formula  symmetry  system  functional  remark  result  experiment
NaNbO3  #160  (0001) biaxial strain, ε = -0.75%  PW91  -  V/N 12.6 Å³ per atom  unstrained NaNbO3 (Pbcm): volume 11.88 Å³/atom (diffraction)
cubic double perovskite Ba2CaMoO6  -  (001) biaxial strain, ε = -1.5%  PBE  -  static dielectric constant ε0 50.1  -
CsAg2Cl3  Cmcm  -  rev-vdW-DF2  doubtful  harmonic average of the effective mass of holes over crystal directions 1.746 m_e  -
LaLuO3  P3m1  -  optB88-vdW  -  calculated smallest valence-to-conduction band gap at the same k-point 3.797 eV  LaLuO3 (Pnma): optical gap 5.6 eV (at an unstated temperature, on a single crystal)